DFT results

1. Mg4In2AsPN8 (Pm, #6): PET-OMat-S (machine-learned potential) lowest zone-centre optic mode frequency (negative when imaginary) 100.9 cm⁻¹
2. intermetallic NpAl2 (Fd-3m, #227): PBEsol+SOC magnetization M 1.20 μ_B/atom; vs experimental value: saturation moment per atom 0.4033 μB (bulk magnetization)
3. cadmium aluminum telluride (CdAl2Te4) (P-42m, #111): DFT (PBEsol) formation enthalpy -0.39 eV atom⁻¹
4. Ti12CO3N2 (Cmm2, #35): MACE-MPA-0 (machine-learned potential) cell volume per atom 12.4 Å³/atom